First-principles data

Task: estimate the r2SCAN meta-GGA result for C15 YFe2.
Answer: average formation energy E_f for a vacancy set 1.47 eV

Q: What does r2SCAN meta-GGA give for a (132)-oriented orthorhombic Al5Sb3Te3 surface [Pmm2, No. 25]?
A: The surface energy σ is 0.54 J/m^2.

Q: What does r2SCAN meta-GGA give for monoclinic Ni48B15S [Cm, No. 8] (spin polarisation off)?
A: The heat of formation is -0.23 eV/atom.

Task: estimate the RPA, on RPBE's structures result for a (001)-oriented orthorhombic BaPd2Ge surface [Pmmn, No. 59].
Answer: H adsorption energy (RPA) -0.15 eV, CO adsorption energy (RPA) -0.61 eV and RPA relative adsorption energy Ead(H) − Ead(CO) 0.46 eV

Task: estimate the r2SCAN meta-GGA result for a (001)-oriented monoclinic Sr2GeO4 surface [P2_1/c, No. 14].
Answer: surface energy σ 0.83 J/m^2

Q: What does r2SCAN+rVV10 give for monoclinic K2UTeO7 [P2_1/c, No. 14]?
A: The electron polaron level below the CBM is 1.58 eV and the electron self-trapping energy is 0.80 eV.

Task: estimate the r2SCAN meta-GGA result for Mo15Os [Pm-3m].
Answer: G 129 GPa and Young's modulus E 335 GPa

As measured, Mg3As2 (cubic, Ia-3) has a band gap of 2.6 eV.
Task: estimate the HSE06 hybrid DFT result for beta-Mg3As2 [P-3m1, No. 164].
Answer: computed minimum vertical gap between the valence and conduction bands 1.77 eV and bandgap calculated with spin–orbit coupling (SOC) 1.50 eV

Q: What does DFT (PBEsol) give for triclinic Ag40Au15Al [P1, No. 1]?
A: The heat of formation is -0.04 eV/atom.

Task: estimate the r2SCAN meta-GGA result for a (110)-oriented orthorhombic ZrTiMo surface [Imma, No. 74].
Answer: surface energy σ 2.21 J/m^2

When Cu2SnS3 (Cc) is measured, the formation enthalpy is -263.8 kJ/mol (powder, measured enthalpy of 2CuS + SnS reaction).
Q: What does B3LYP give for mohite (Cu2SnS3) [Cc, No. 9]?
A: The heat of formation is -0.45 eV/atom.

Task: estimate the r2SCAN+rVV10 result for hexagonal Y4GaN3 [P6_3/mmc, No. 194].
Answer: heat of formation -1.64 eV/atom

Q: What does r2SCAN+rVV10 give for orthorhombic TiP2 [Pnma, No. 62]?
A: The volume is 14.1 Å3/atom.

Task: estimate the r2SCAN meta-GGA result for tetragonal ThMn2Si2 [I4/mmm, No. 139].
Answer: G 78 GPa and Young's modulus E 188 GPa

Q: What does BEEF-vdW, on RPBE's structures give for a (100)-oriented tetragonal Ta3Ru5B2 surface [P4/mbm, No. 127]?
A: The E_ads(H) from BEEF-vdW is -0.81 eV.

Q: What does r2SCAN meta-GGA give for Au in dilute solid solution in orthorhombic ScHf3N [Pmn2_1, No. 31]?
A: The solution energy of Au relative to its pure element is 0.10 eV, the solution energy of Au at the solubility limit is 2.24 eV and the Au solute misfit volume ΔV is -5.5 Å^3.

Q: What does r2SCAN meta-GGA give for Cu2GeSeS2 [Cc]?
A: The G is 34 GPa and the Young's modulus E is 89 GPa.

Task: estimate the HSEsol result for triclinic K7Ca8PbBi8Cl48 [P-1, No. 2] (remark: the magnetic order is undecided).
Answer: maximum local moment m_max 0.28 μ_B and μ_0M_s 0.01 T

Task: estimate the G0W0 from r2SCAN result for monoclinic Ca11Al14O32 [C2, No. 5].
Answer: computed Eg,dir − Eg (G0W0, no excitonic effects) 0.00 eV

Q: What does r2SCAN+D4 give for trigonal Bi2S [P-3m1, No. 164]?
A: The bulk elastic modulus is 35 GPa.

Q: What does r2SCAN meta-GGA give for a (001)-oriented monoclinic Sc2Ti3Ge4 surface [P2_1/c, No. 14]?
A: The surface energy σ is 1.67 J/m^2.

Task: estimate the r2SCAN meta-GGA result for a (001)-oriented orthorhombic ordered Hf0.875Ti0.125SnO4 surface [Fmmm, No. 69].
Answer: surface energy σ 1.43 J/m^2

Task: estimate the r2SCAN meta-GGA result for HfNb2C2 [Immm].
Answer: heat of formation -0.74 eV/atom

Q: What does r2SCAN+rVV10 give for a (010)-oriented orthorhombic Mg2ZnSe2S surface [Cmc2_1, No. 36]?
A: The surface energy σ is 0.59 J/m^2.

Q: What does DD-r2SCANH with spin-orbit coupling give for beta-SbBr3?
A: The computed VBM–CBM gap is 4.50 eV.

Q: What does DFT (PBEsol) give for monoclinic MgZr5N6 [C2/m, No. 12]?
A: The mass density is 6.75 g/cm³, the energy relative to the most stable decomposition products is 10 meV/atom and the electronic density of states at the Fermi level N(EF) is 0.26 per eV per atom.

Q: What does r2SCAN+rVV10 give for monoclinic ZnTi5N6 [C2/m, No. 12]?
A: The mass density is 5.67 g/cm³, the energy relative to the most stable decomposition products is 45 meV/atom, the cohesive energy Ec is 6.28 eV/atom and the electronic density of states at the Fermi level N(EF) is 0.35 per eV per atom.

Q: What does r2SCAN+rVV10 give for Y2Ge2O7 [P21/m]?
A: The bulk elastic modulus is 105 GPa.

Q: What does r2SCAN meta-GGA give for orthorhombic NaYIrO4 [Pnma, No. 62]?
A: The mass density is 7.34 g/cm³, the energy relative to the most stable decomposition products is 52 meV/atom and the cohesive energy Ec is 5.52 eV/atom.

Q: What does r2SCAN meta-GGA give for a (111)-oriented monoclinic Sr2CaMoO6 surface [P2_1/c, No. 14]?
A: The ionization potential is 5.45 eV.

Q: What does r2SCAN meta-GGA give for ZnIn2Te4 [I-4]?
A: The bulk elastic modulus is 28 GPa.

As measured, SrTa2O6 (Pnma) has a band gap of 4.4 eV (orthorhombic).
Q: What does HSE06 hybrid DFT give for α-SrTa2O6?
A: The computed minimum vertical gap between the valence and conduction bands is 4.91 eV.